Computed values

cubic ReO3 (Pm-3m), +1.5% uniaxial strain along [111] | MACE-MPA-0 (machine-learned potential) | average volume per atom: 13.7 Å^3/atom [measured: unstrained ReO3 (Pm-3m): volume 13.02 Å³/atom (diffraction)]
CdMgSSe (P3m1) | DFT (LDA) | average volume per atom: 24.4 Å^3/atom
Ag$_{2}$S$_{2}$Se$_{2}$SnZn (Fmm2) | DFT-HSE06 | average volume per atom: 24.8 Å^3/atom
HgSe$_{8}$Zn$_{7}$ (P3m1) | DFT-r2SCAN | average volume per atom: 23.5 Å^3/atom
KLiO$_{4}$S (I-4) | PBEsol+D3 | average volume per atom: 15.6 Å^3/atom [measured: KLiO4S (P63): volume 14.12 Å³/atom (diffraction)]
SiSn$_{9}$ (I-4) | r2SCAN+SOC | average volume per atom: 33.5 Å^3/atom
AlIn$_{2}$PSb$_{2}$ (Cm), external pressure of 2 GPa | DFT (LDA) | average volume per atom: 27.8 Å^3/atom
AuCdCuGeS$_{3}$Te (P1), external pressure of 2 GPa | DFT-r2SCAN | average volume per atom: 22.3 Å^3/atom
AsLiRuZr (F-43m) | DFT-HSE06 | average volume per atom: 14.7 Å^3/atom
Nd$_2$AuZnSi$_2$ (No. 187) | DFT-PBEsol | average volume per atom: 21.1 Å^3/atom
AuPd$_{2}$Zr (I4/mmm), external pressure of 20 GPa | DFT-r2SCAN | average volume per atom: 15.3 Å^3/atom
GaMoNbSc (P4mm), (110)-plane biaxial strain: +1% | r2SCAN-L | average volume per atom: 17.8 Å^3/atom
Al$_{4}$As$_{2}$NSb (I-4) | DFT-PBEsol | average volume per atom: 20.1 Å^3/atom
Al$_{4}$As$_{3}$In$_{2}$P$_{3}$ (P3m1), (0001)-plane biaxial strain: +1% | PET-OMAD-S (machine-learned potential) | average volume per atom: 23.6 Å^3/atom
C$_{2}$HfNV$_{2}$ (P3m1) | r2SCAN-L | average volume per atom: 10.0 Å^3/atom
Mo$_{4}$W$_{5}$ (I4/mmm), external pressure of 10 GPa | DFT-r2SCAN | average volume per atom: 15.3 Å^3/atom
Cs2KZrOH5 (I4mm), -0.5% uniaxial strain along [100] | DFT-PBEsol | average volume per atom: 19.9 Å^3/atom
C$_{2}$CaLa$_{4}$Sn$_{2}$Sr (I4/mmm) | DFT-r2SCAN | average volume per atom: 28.2 Å^3/atom
CdCu$_{4}$O$_{5}$ (I-4m2) | DFT-PBEsol | average volume per atom: 11.9 Å^3/atom
CuSbTe (Pmn2$_{1}$) | DFT-PBEsol | average volume per atom: 23.2 Å^3/atom
Ni2Ga2Si (P-3m1) | DFT-PBEsol | average volume per atom: 13.0 Å^3/atom
AsO$_{6}$SbSr (P312) | SevenNet-0 (machine-learned potential) | average volume per atom: 14.0 Å^3/atom
Ga$_{2}$O$_{5}$Si (Pnnm) | DFT-PBEsol | average volume per atom: 11.7 Å^3/atom
CoMo$_{4}$Nb$_{6}$Ru (I4/mmm) | PET-OMat-S (machine-learned potential) | average volume per atom: 16.5 Å^3/atom
Al$_{5}$As$_{3}$N$_{2}$ (R3m) | DFT (LDA) | average volume per atom: 17.1 Å^3/atom
CsMgSb$_{3}$Zn$_{3}$ (Pmm2) | DFT-PBEsol | average volume per atom: 27.8 Å^3/atom
MgLaZn2In (F222) | r2SCAN+SOC | average volume per atom: 22.5 Å^3/atom
M'-LuTaO4 (P2/c) | PET-OMAD-S (machine-learned potential) | average volume per atom: 12.5 Å^3/atom [measured: volume 11.92 Å³/atom (diffraction)]
BaMg$_{2}$S$_{3}$ (Immm) | DFT-PBEsol | average volume per atom: 22.5 Å^3/atom
MnIrCoPb (F-43m), at 12 GPa | DFT (LDA) | average volume per atom: 13.9 Å^3/atom
Br$_{4}$I$_{2}$K$_{2}$Te (I4/m), (001)-plane biaxial strain: +3% | DFT-r2SCAN | average volume per atom: 38.7 Å^3/atom
AlAsGaSb (P3m1), (0001)-plane biaxial strain: -3.6% | PET-OMat-S (machine-learned potential) | average volume per atom: 25.2 Å^3/atom